First-principles data

* CaHfN2 in P4/nmm, No. 129: r2SCAN volume 15.7 Å³/atom
* MoNi5 in Cmmm, No. 65: HSE06 volume 11.2 Å³/atom
* MgZn4Se2Te3 in I-4m2, -2.4% uniaxial strain along [001]: SevenNet-l3i5 (machine-learned potential) volume 27.8 Å³/atom
* CGePb8 in R3m, No. 160: r²SCAN+rVV10 volume 34.2 Å³/atom
* double half-Heusler InNi2SbTi2: HSE06 volume 17.0 Å³/atom
* GeSc2 in P4/nmm, No. 129: r²SCAN+rVV10 volume 20.4 Å³/atom
* HfPtAl in P63/mmc: SevenNet-0 (machine-learned potential) volume 17.2 Å³/atom
* InO3Y in Pna21, No. 33: PBEsol volume 12.9 Å³/atom; vs expt.: InO3Y (P63cm): volume 13.86 Å³/atom (diffraction)
* INa2O6Sc in R-3, No. 148: HSE06 volume 11.6 Å³/atom
* COZr2 in P4/mmm, No. 123: r²SCAN-L volume 12.5 Å³/atom
* Na2PbSb2 in Ibam, No. 72: HSE06 volume 35.3 Å³/atom
* Cl4HgIn2Pb in C2/m, No. 12: PET-OMAD-S (machine-learned potential) volume 28.6 Å³/atom
* HgMg2Se5Zn2 in I-4m2, No. 119, P = 2 GPa: r²SCAN+D4+SOC volume 24.3 Å³/atom
* BaSrGa4O8 in F-43m: PBEsol volume 13.0 Å³/atom
* Cr2MoNb2Ta in Cmmm, No. 65, -2.4% isotropic strain within the (010) plane: TM volume 14.9 Å³/atom
* BCuTi in Cmcm, No. 63: N12 volume 10.7 Å³/atom
* Nb4SSe5Te2 in P1, No. 1: r²SCAN+D3(BJ) volume 23.2 Å³/atom
* HgPb6Se7 in I4/mmm, No. 139: PBEsol volume 27.7 Å³/atom
* CdZr2 in P63/mmc, No. 194: PBEsol volume 21.3 Å³/atom
* AsBrTe in P3m1, No. 156: HSE06+D3 volume 28.7 Å³/atom
* Sc2Zr3Zn2 in R3m: PBEsol volume 20.0 Å³/atom
* CdLiO2Rb in P3m1, No. 156: PBEsol volume 15.3 Å³/atom
* Al2AsIn3Sb4 in R3m, No. 160: PET-MAD-S 1.6 (machine-learned potential) volume 31.3 Å³/atom
* Cu2TiP2 in P-3m1: PBEsol volume 13.9 Å³/atom
* Ag2Al3Sr in P6/mmm, No. 191: PET-OMAD-S (machine-learned potential) volume 19.7 Å³/atom
* OSr in P63/mmc, No. 194: PBEsol volume 20.0 Å³/atom; vs expt.: OSr (Fm-3m): volume 14.99 Å³/atom (diffraction)
* GeO8Se2 in C2/m, No. 12: rVV10 volume 14.1 Å³/atom
* CGaLa2Ni in P4/mmm, No. 123: PBEsol volume 20.6 Å³/atom
* AlNi2 in Cmc21, No. 36: PBEsol volume 11.6 Å³/atom
* Br2Cl4PdSe2 in P-1, No. 2, P = 4 GPa: HSE06+D3 volume 23.8 Å³/atom
* Al3Rh4Ti in I4/mmm, No. 139: r²SCAN+SOC volume 13.6 Å³/atom
* Cd5S4Se in Imm2, No. 44: r2SCAN volume 26.0 Å³/atom